{"compound": "layered perovskite K2MgF4", "method": "HSE06", "computed direct band gap [eV]": 8.91}
{"compound": "Ag2SnBr6", "space_group": "P-31m, No. 162", "method": "HSE06", "computed direct band gap [eV]": 0.99}
{"compound": "Sn(TeO3)2", "space_group": "P21, No. 4", "method": "r2SCAN, static, by perturbation theory", "d_powder(ω = 0) [pm/V]": 5.80, "static second-harmonic d coefficient for like polarizations in the most favorable direction [pm/V]": 7.31}
{"compound": "CaSn", "space_group": "P4/mmm", "method": "r2SCAN", "bulk modulus B [GPa]": 44}
{"compound": "LaAgSb2", "space_group": "P4/nmm", "method": "PBEsol", "enthalpy of formation [eV/atom]": -0.78}
{"compound": "K4P3H7", "space_group": "R3, No. 146", "method": "r2SCAN", "static dielectric constant ε_0": 6.2}
{"compound": "TiVSi4", "space_group": "F222, No. 22", "method": "PBEsol", "volume [Å^3/atom]": 13.1}
{"compound": "Ba7Mg", "space_group": "P4/mmm, No. 123", "method": "r2SCAN", "enthalpy of formation [eV/atom]": -0.02}
{"compound": "SbC2H2I3", "space_group": "P4/mmm, No. 123", "method": "r2SCAN+rVV10", "enthalpy of formation [eV/atom]": 0.21}
{"compound": "monoclinic sodium azide", "method": "r2SCAN", "electronic part of the relative permittivity (ε_el)": 2.33, "lowest optical phonon frequency [cm⁻¹]": 128, "ω_max(Γ) with LO–TO splitting [cm⁻¹]": 2273, "1/ε_∞ − 1/ε_0": 0.213, "experiment": "NaN3 (R-3m): electronic permittivity = 2.2"}
{"compound": "Ca2PbBr6", "space_group": "P-31m, No. 162", "method": "DD-r2SCANH with spin-orbit coupling", "computed band-gap energy [eV]": 4.67}
{"compound": "matlockite-type barium hydride bromide", "method": "LDA", "inverse absorption coefficient α⁻¹ at 30.4 nm from time-dependent density functional theory [nm]": 68.1, "inverse absorption coefficient α⁻¹ at 58.4 nm from time-dependent density functional theory [nm]": 7.7, "TD-DFT reflectivity R at λ = 30.4 nm [%]": 0.57, "TD-DFT reflectivity R at λ = 58.4 nm [%]": 13.0, "ratio of the absorption depth at 30.4 nm to that at 58.4 nm": 8.9}
{"compound": "RbAu5", "space_group": "P6/mmm, No. 191", "method": "r2SCAN+rVV10", "flat-surface solar absorptance [%]": 42, "plasmonic figure of merit −ε′/ε″ at 1064 nm": 2.12, "reflectivity R(λ = 1064 nm) [%]": 77, "T_vis (daylight, 10 nm thick film) [%]": 37, "1064 nm reflectivity contrast between light polarizations [points]": 23}
{"compound": "ZnPtTeO6", "space_group": "P321, No. 150", "method": "r2SCAN", "volume [Å^3/atom]": 11.1}
{"compound": "Pt2In3", "space_group": "P-3m1, No. 164", "method": "r2SCAN", "width of the photon-energy range with indefinite permittivity [eV]": 0.00, "C*_ab": 2, "L* value": 80, "a* (CIE 1976 L*a*b*)": 1, "colour coordinate b*": 2, "smallest eigenvalue of the plasma frequency tensor [eV]": 4.24}
{"compound": "stannic sulfide", "space_group": "R-3m, No. 166", "method": "r2SCAN+rVV10", "remark": "without LO-TO splitting", "ω_max(Γ) [cm⁻¹]": 361, "experiment": "SnS2 (P-3m1): highest zone-centre phonon = 339 cm⁻¹ (single crystal, room-temperature far-infrared reflectivity)"}